{"compound": "marcasite FeTe₂", "method": "r²SCANh", "calculated minimum direct band gap [eV]": 1.59}
{"compound": "chalcopyrite ZnGeP₂", "system": "on the r2SCAN structure", "method": "PBEsol-1/2", "calculated minimum direct band gap [eV]": 2.02, "experiment": "smallest direct gap 2.37 eV (chalcopyrite, 300 K, A transition, pseudodirect material)"}
{"compound": "half-Heusler LiZnP", "system": "on the r2SCAN structure", "method": "QSGW", "calculated minimum direct band gap [eV]": 2.95}
{"compound": "eskolaite (Cr₂O₃)", "method": "MS2", "calculated minimum direct band gap [eV]": 2.96, "experiment": "Cr2O3 (corundum, R-3c): smallest direct gap 3.2 eV (film, 300 K, UV-Vis-IR absorption)"}
{"compound": "alpha-NaVO₃", "method": "PBE0", "calculated minimum direct band gap [eV]": 5.84, "experiment": "band gap 3.1 eV (powder, 295 K, diffuse reflectance)"}
{"compound": "greenockite (CdS)", "method": "revPBE", "calculated minimum direct band gap [eV]": 1.18, "experiment": "band gap 2.42 eV"}
{"compound": "CsCl-type CsI", "method": "HSE06, corrected for spin-orbit coupling", "calculated minimum direct band gap [eV]": 4.46, "experiment": "band gap 6.2 eV"}
{"compound": "monoclinic BiVO₂(SeO₃)₂", "space_group": "P2₁/c", "method": "r²SCANh", "calculated minimum direct band gap [eV]": 3.56}
{"compound": "trigonal CaZn₂P₂", "space_group": "P3̄m1", "method": "HSEsol", "calculated minimum direct band gap [eV]": 1.88}
{"compound": "orthorhombic BaAg₂SnS₄", "space_group": "I222", "method": "SCAN", "calculated minimum direct band gap [eV]": 1.22}
{"compound": "c-Zr₃N₄", "system": "on the r2SCAN structure", "method": "G0W0@r²SCAN", "calculated minimum direct band gap [eV]": 1.48, "experiment": "band gap 1.6 eV (cubic Th3P4 type, direct; spectroscopy combined with theory, soft X-ray spectroscopy)"}
{"compound": "delta-NaAsSe₂", "method": "PBE0", "calculated minimum direct band gap [eV]": 2.49, "experiment": "NaAsSe2 (gamma, monoclinic Pc): band gap 1.87 eV (powder, 300 K, diffuse reflectance)"}
{"compound": "bixbyite Y₂O₃", "method": "HSEsol", "calculated minimum direct band gap [eV]": 5.68, "experiment": "band gap 5.5 eV (bixbyite)"}
{"compound": "TbMnO3", "space_group": "Pnma", "method": "r²SCAN0", "remark": "4f levels left out", "calculated minimum direct band gap [eV]": 4.20, "experiment": "smallest direct gap 1.7 eV (single crystal, 295 K, ellipsometry)"}
{"compound": "orthorhombic Cs₂Hg₃S₄", "space_group": "Ibam", "system": "on the r2SCAN+rVV10 structure", "method": "HISS", "calculated minimum direct band gap [eV]": 3.36, "experiment": "band gap 2.81 eV (direct)"}
{"compound": "tetragonal Li₂EuGeS₄", "space_group": "I4̄2m", "method": "BLYP", "calculated minimum direct band gap [eV]": 0.22}
{"compound": "rock-salt SmS", "space_group": "Fm3̄m", "system": "4f electrons in the valence", "method": "PBE0", "calculated minimum direct band gap [eV]": 0.86, "experiment": "smallest direct gap 0.4 eV (black (divalent) phase, single crystal, 295 K, reflectivity with Kramers-Kronig transformation)"}
{"compound": "beta-GaS", "space_group": "P6₃/mmc", "system": "on the r2SCAN+rVV10 structure", "method": "r²SCAN0", "calculated minimum direct band gap [eV]": 3.73, "experiment": "smallest direct gap 3.05 eV"}
{"compound": "monoclinic TlAsS₂", "space_group": "P2₁/c", "method": "r2SCAN", "calculated minimum direct band gap [eV]": 2.01, "experiment": "band gap 1.8 eV (lorandite)"}
{"compound": "orthorhombic SbSeI", "space_group": "Pnma", "system": "on the r2SCAN+rVV10 structure", "method": "G0W0@HSE06", "calculated minimum direct band gap [eV]": 2.34}
{"compound": "Na2O2", "space_group": "P-62m", "method": "B3LYP", "calculated minimum direct band gap [eV]": 4.60}
{"compound": "GaSb", "system": "on the r2SCAN+rVV10 structure", "method": "DD-r²SCANH with spin-orbit coupling", "calculated minimum direct band gap [eV]": 0.57, "experiment": "band gap 0.7 eV (zincblende, 300 K)"}
{"compound": "cubic RbCoF₃", "space_group": "Pm3̄m", "method": "HSE06", "calculated minimum direct band gap [eV]": 5.14}
{"compound": "orthorhombic GeS2", "space_group": "Fdd2", "method": "r²SCAN0", "calculated minimum direct band gap [eV]": 4.67}